First-principles data

With LDA, we obtain for chalcopyrite AgGaS2 (I-42d) a calculated band gap E_g of 0.85 eV. Measurements on it find a band gap of 2.69 eV (chalcopyrite, 300 K, direct). With HSE06, we obtain for Ta2MoMnRu2 (I4mm, tetragonal) a calculated band gap E_g of 0.00 eV. With r2SCAN, we obtain for neutral Au(Zr) (13-fold site) in Zr6AuSn2 (P31m, trigonal) (27-atom supercell, referenced to the pure elements) an energy of formation of 1.40 eV. Calculations on LaBiO2Te (I4mm, tetragonal) with MACE-MPA-0 (machine-learned potential) yield a G_Hill of 22.74 GPa, an isotropic Young's modulus in the Voigt–Reuss–Hill (VRH) scheme of 61.95 GPa, a C11 of 143.3 GPa, a C12 of 53.98 GPa, a C13 of 47.17 GPa and a C33 of 102.8 GPa. Calculations on MgAuZn2(100) (I4/mmm, tetragonal) (8.1 Å thick layer) with HSE06 (remark: doubtful: it includes the strain energy of another functional's geometry) yield a specific surface energy of 1.01 J m-2. Calculations on the (110) surface of MgHf2Ir3 (P4/mmm) (8.9 Å film) with r2SCAN+SOC yield a WF of 4.46 eV. With PBEsol, we obtain for MnAu3(0001) (P63/mmc, hexagonal) (7.0 Å thick layer) (remark: not the ground state) a WF of 4.92 eV. With r2SCAN-L, we obtain for Au3CuGa2 (Pmmn, orthorhombic) (remark: doubtful: it includes the strain energy of another functional's geometry) a formation enthalpy of -0.08 eV atom⁻¹. Calculations on Na6H2ClF3 (Cm, monoclinic) with HSEsol (remark: doubtful) yield a hole eff. mass (directional harmonic avg.) of 1.907 m_e. Calculations on Co(Ni) in Li2NiIn (F-43m, cubic) (with 12.5% cobalt) with PBEsol yield a density of states within about 0.4 eV of the Fermi energy of 0.489 states/eV per atom, a spin polarisation in the vicinity of the Fermi level of -1.16 %, a net magnetic moment of the simulation cell (spin only) of 0.130 μB and a maximum local spin moment of 0.109 μB. Calculations on a neutral Cu-on-In antisite in MgCuIn4 (I4/mcm) (24-atom cell) with PBEsol yield a density of states within about 0.4 eV of the Fermi energy of 0.354 states/eV per atom. With r2SCAN, we obtain for Be(Cu) (5-fold site) in mcbirneyite (copper(II) orthovanadate) (1-in-6 replacement) a calculated largest eigenvalue gap in the neighborhood of the Fermi level of 0.724 eV. When undoped Cu3V2O8 (P-1) is measured, the band gap is 2.18 eV (powder, diffuse reflectance).